Computed values

| compound | symmetry | system | experiment | theory | remark | formation energy [eV/atom] |
|---|---|---|---|---|---|---|
| MgScSe<sub>2</sub>I | I-4m2 | - | - | PET-MAD-S 1.6+D3(BJ) (machine-learned potential) | - | -1.46 |
| Y<sub>2</sub>TaNbO<sub>8</sub> | C2 | - | - | r2SCAN | - | -3.56 |
| SrZrNi<sub>4</sub>P<sub>4</sub> | C2/m | - | - | PBE | doubtful: it includes the strain energy of another functional's geometry | -0.82 |
| TiTaAlC | P-6m2 | - | - | MACE-MPA-0 (machine-learned potential) | - | -0.66 |
| Hf<sub>2</sub>CN | P2/m | - | - | SevenNet-l3i5 (machine-learned potential) | - | -1.46 |
| VSiCSn | P3m1 | - | - | MS2 | doubtful: it includes the strain energy of another functional's geometry | 0.71 |
| PbReO<sub>3</sub> | P6<sub>3</sub>mc | - | - | PBEsol | - | -1.14 |
| ScGa<sub>2</sub>AlN<sub>4</sub> | Cmm2 | - | - | LDA | doubtful: it includes the strain energy of another functional's geometry | -1.12 |
| Sn<sub>4</sub>PbGeTe<sub>6</sub> | C2/m | - | - | rSCAN | doubtful: it includes the strain energy of another functional's geometry | -0.24 |
| CdCuO<sub>2</sub> | P2<sub>1</sub>/m | - | - | PBE | - | -0.75 |
| InGa<sub>5</sub>Al<sub>2</sub>S<sub>8</sub> | P3m1 | - | - | r2SCAN+D3(BJ) | doubtful: it includes the strain energy of another functional's geometry | -0.86 |
| GaInO<sub>3</sub> | R-3c | - | - | r2SCAN | doubtful: it includes the strain energy of another functional's geometry | -1.87 |
| TaMoS<sub>2</sub>Se<sub>2</sub> | P-6m2 | - | - | LDA | doubtful: it includes the strain energy of another functional's geometry | -0.98 |
| 8H-SiC | - | input structure: variant 1 in space group P63mc | SiC (3C, F-43m): formation enthalpy = -62.7 kJ/mol (298 K) | PET-OMAD-S (machine-learned potential) | - | -0.27 |
| Li<sub>4</sub>ZrCO<sub>6</sub> | C2 | - | - | PBEsol | - | -2.23 |
| Ge<sub>3</sub>SSe<sub>2</sub> | I4/mmm | - | - | LDA | doubtful: it includes the strain energy of another functional's geometry | -0.27 |
| Hf4Mo2CN5 | P-3m1 | - | - | PBEsol | - | -1.18 |
| In<sub>7</sub>Sb | P-6m2 | - | - | PBEsol | - | 0.02 |
| LiAlS<sub>2</sub> | Pmmm | - | - | PBE+D3(BJ) | doubtful: it includes the strain energy of another functional's geometry | -0.96 |
| Cu<sub>6</sub>TaNbTe<sub>8</sub> | P-42m | - | - | PET-MAD-S 1.6 (machine-learned potential) | - | -0.35 |
| ordered In<sub>0.5</sub>Al<sub>0.5</sub>Sb | F-43m | - | - | r2SCAN+D3(BJ) | doubtful: it includes the strain energy of another functional's geometry | -0.20 |
| LiGaO<sub>2</sub> | P4<sub>1</sub>2<sub>1</sub>2 | - | - | PBEsol | - | -2.09 |
| CsPbI3 | P4/mbm | - | CsPbI3 (Pnma): formation enthalpy = -1.117 eV/atom (solution calorimetry in DMSO) | PBEsol | - | -1.18 |
| TiMoN | P3m1 | - | - | LDA | - | -1.29 |